Calculated properties

[DFT-PBE] LaAgOTe (P3m1): lowest optical phonon at the zone centre (negative if imaginary) = 47.52 cm⁻¹
[B3LYP] mercury(II) sulfide (F4̄3m), lattice fixed to that of HgSe: theoretical band gap = 0.54 eV; vs experiment: HgS (F-43m): optical gap 0.54 eV (film, absorption edge from transmission and reflection)
[BLYP] BaPbTi₂O₆ (Fm3̄m) (remark: doubtful): hole mass (harmonic mean over directions) = 1.415 m_e
[PBE+D3(BJ)] Al₄Se₃S (P3m1): formation energy = -0.71 eV/atom